Computed values

BeZnSi2As4 (I-4, No. 82)
functional: DFT (PBEsol)
remark: without LO-TO splitting
highest-frequency Γ mode without LO–TO splitting: 515 1/cm

W3VGeSi7 (P4mm, No. 99)
functional: PET-MAD-S 1.6 (machine-learned potential)
remark: without LO-TO splitting
highest-frequency Γ mode without LO–TO splitting: 450 1/cm

Cs2SrCaI2Br4 (I4/mmm, No. 139)
functional: MACE-MPA-0 (machine-learned potential)
remark: without LO-TO splitting
highest-frequency Γ mode without LO–TO splitting: 192 1/cm

In4As2PSb (I-4, No. 82)
functional: PET-OMAD-S+D3(BJ) (machine-learned potential)
remark: without LO-TO splitting
highest-frequency Γ mode without LO–TO splitting: 308 1/cm

intermetallic Ta3Rh (Pm-3n, No. 223)
functional: DFT (r2SCAN)
remark: without LO-TO splitting
highest-frequency Γ mode without LO–TO splitting: 274 1/cm

intermetallic WRh2Cu (Pmmm, No. 47)
functional: PET-MAD-S 1.6 (machine-learned potential)
remark: without LO-TO splitting
highest-frequency Γ mode without LO–TO splitting: 224 1/cm

SrAg4P2 (strontium silver phosphide) (R-3m, No. 166)
functional: PET-MAD-S 1.6 (machine-learned potential)
remark: without LO-TO splitting
highest-frequency Γ mode without LO–TO splitting: 239 1/cm

Y2Sc6C (yttrium scandium carbide) (Fm-3m, No. 225)
functional: DFT (PBEsol)
remark: without LO-TO splitting
highest-frequency Γ mode without LO–TO splitting: 399 1/cm

Mn2B2Si (Cmmm, No. 65), -2.4% biaxial strain in the (001) plane
functional: DFT (LDA)
remark: without LO-TO splitting
highest-frequency Γ mode without LO–TO splitting: 1037 1/cm

BeCd2Zn5Se8 (beryllium cadmium zinc selenide) (R3m, No. 160)
functional: DFT (PBEsol)
remark: without LO-TO splitting
highest-frequency Γ mode without LO–TO splitting: 526 1/cm

K2Ca2PAs (P4mm, No. 99)
functional: DFT (PBEsol)
remark: without LO-TO splitting
highest-frequency Γ mode without LO–TO splitting: 244 1/cm

CdSnS2 (cadmium tin sulfide) (R-3m, No. 166)
functional: DFT (PBEsol)
remark: without LO-TO splitting
highest-frequency Γ mode without LO–TO splitting: 244 1/cm

HfWN (P31m)
functional: MACE-MPA-0 (machine-learned potential)
remark: without LO-TO splitting
highest-frequency Γ mode without LO–TO splitting: 432 1/cm

ordered CdSe0.6Te0.4 (Imm2, No. 44), +1.6% biaxial strain in the (010) plane, other dimensions held
functional: PET-OMAD-S+D3(BJ) (machine-learned potential)
remark: without LO-TO splitting
highest-frequency Γ mode without LO–TO splitting: 188 1/cm

Sc2InAlN4 (R3m)
functional: DFT (r2SCAN)
remark: without LO-TO splitting
highest-frequency Γ mode without LO–TO splitting: 697 1/cm

alpha-quartz SiO2 (P3221), at 8 GPa
functional: DFT (r2SCAN)
remark: without LO-TO splitting
highest-frequency Γ mode without LO–TO splitting: 1154 1/cm
experimental value: SiO2 (P3221) at ambient pressure: highest zone-centre phonon = 1157 cm⁻¹ (1.5 K, infrared reflectivity fit)

ordered Sn0.125Ge0.125Si0.75 (P-42m, No. 111)
functional: DFT (PBEsol)
remark: without LO-TO splitting
highest-frequency Γ mode without LO–TO splitting: 464 1/cm

intermetallic Y6Zn4InGa (C2/m, No. 12)
functional: DFT (PBEsol)
remark: without LO-TO splitting
highest-frequency Γ mode without LO–TO splitting: 180 1/cm

Bi2Te3-type indium sesquitelluride (R-3m, No. 166), +4.5% uniaxial strain along [11-20], other dimensions held
functional: r2SCAN+D3(BJ)
remark: without LO-TO splitting
highest-frequency Γ mode without LO–TO splitting: 150 1/cm

ordered Ge2.5Sn0.5N4 (R-3m, No. 166)
functional: DFT (r2SCAN)
remark: without LO-TO splitting
highest-frequency Γ mode without LO–TO splitting: 828 1/cm

bismuth tetratitanate (C2/m, No. 12), -1% uniaxial strain along [010]
functional: hybrid DFT (HSE06)
remark: without LO-TO splitting
highest-frequency Γ mode without LO–TO splitting: 918 1/cm

Ruddlesden-Popper Rb3Cd2Cl7
functional: DFT (r2SCAN)
remark: without LO-TO splitting
highest-frequency Γ mode without LO–TO splitting: 248 1/cm

intermetallic NbMo3 (P42/mmc, No. 131)
functional: DFT (PBEsol)
remark: without LO-TO splitting
highest-frequency Γ mode without LO–TO splitting: 290 1/cm

NaNCO (R3m, No. 160), at 5 GPa
functional: DFT (PBEsol)
remark: without LO-TO splitting
highest-frequency Γ mode without LO–TO splitting: 2323 1/cm

HfTi4Mn (C2/m), -2.4% biaxial strain in the (001) plane
functional: DFT (PBEsol)
remark: without LO-TO splitting
highest-frequency Γ mode without LO–TO splitting: 300 1/cm

RbRhTe2 (R-3m)
functional: DFT (PBEsol)
remark: without LO-TO splitting
highest-frequency Γ mode without LO–TO splitting: 198 1/cm

intermetallic NbPd2Pt (P4/mmm, No. 123)
functional: HISS
remark: without LO-TO splitting
highest-frequency Γ mode without LO–TO splitting: 212 1/cm

intermetallic Ti4Mo3Pt (Pmmm, No. 47)
functional: DFT (PBEsol)
remark: without LO-TO splitting
highest-frequency Γ mode without LO–TO splitting: 276 1/cm

ZnNb2B6 (P6/mmm)
functional: HSEsol
remark: without LO-TO splitting
highest-frequency Γ mode without LO–TO splitting: 906 1/cm

TiRhPtAl (I-4m2), on the lattice of TiCoPtAl
functional: DFT (r2SCAN)
remark: without LO-TO splitting
highest-frequency Γ mode without LO–TO splitting: 374 1/cm

CsSrBiBr6 (cesium strontium bismuth bromide) (P312, No. 149), -1.6% biaxial strain in the (11-20) plane
functional: DFT (r2SCAN)
remark: without LO-TO splitting
highest-frequency Γ mode without LO–TO splitting: 159 1/cm

YSc3Al4Ge4 (yttrium scandium aluminum germanide) (Cm, No. 8)
functional: SevenNet-0 (machine-learned potential)
remark: without LO-TO splitting
highest-frequency Γ mode without LO–TO splitting: 294 1/cm